Simulation summary

Q: What does PBE0@PBE give for a nanosheet of Ge2SeTe (-2% in-plane uniaxial strain perpendicular to the shortest lattice vector)?
A: The calculated band gap is 1.6 eV.

Q: What does HSE06@PBE give for rutile ZnF2 (under uniaxial strain of +3% in the [001] direction, other dimensions fixed)?
A: The calculated band gap is 5.8 eV.
In the lab, unstrained ZnF2 (P42/mnm) shows a band gap of 7.0 eV.

Q: What does PBE0 give for wurtzite CdTe [P63mc]?
A: The calculated band gap is 2.2 eV.
When CdTe (wurtzite, P63mc) is measured, the band gap is 1.53 eV (nanostructure, micro-photoluminescence).

Task: estimate the HSE06 hybrid DFT result for Cs2SnBr3I3 [Fmm2] (+2.25% biaxial strain in the (001) plane, other dimensions held).
Answer: calculated band gap 1.5 eV
As measured, unstrained Cs2SnBr3I3 (cubic, Fm-3m) has a band gap of 1.43 eV.

Task: estimate the HSE06@PBE result for monoclinic Ag2CO3 (+4.5% (100) biaxial strain, out-of-plane dimension fixed).
Answer: calculated band gap 2.0 eV
Experimentally, unstrained Ag2CO3 (monoclinic, P21/m) has a band gap of 2.36 eV (powder, UV-vis diffuse reflectance).

Task: estimate the PBE+U result for LiNbO3-type MgSiO3.
Answer: calculated band gap 5.5 eV
When MgSiO3 (enstatite, Pbca) is measured, the band gap is 8.8 eV (300 K, normal-incidence specular reflectance).

Q: What does SCAN give for trigonal SrSiSb2 [P3m1, No. 156]?
A: The calculated band gap is 0.0 eV.

Task: estimate the HSE06@PBE result for trigonal GaAlN2 [P3m1, No. 156] (-2.25% uniaxial deformation along [11-20]).
Answer: calculated band gap 4.3 eV

Task: estimate the r2SCAN meta-GGA result for orthorhombic SiO2 [C222_1, No. 20] ((001)-plane biaxial strain: -2%).
Answer: calculated band gap 6.4 eV
Measurements on unstrained SiO2 (phase not stated) find a band gap of 9.0 eV (indirect).

Q: What does GLLB-SC give for monoclinic InAl3N4 [Pm, No. 6]?
A: The calculated band gap is 3.5 eV.

Task: estimate the DFT-LDA result for fluorite TiO2 [Fm-3m, No. 225].
Answer: calculated band gap 1.1 eV
Experiment gives TiO2 (phase not stated) a band gap of 2.9 eV.

Task: estimate the DFT (PBE) result for TiPt3Si4 [Pm].
Answer: calculated band gap 0.0 eV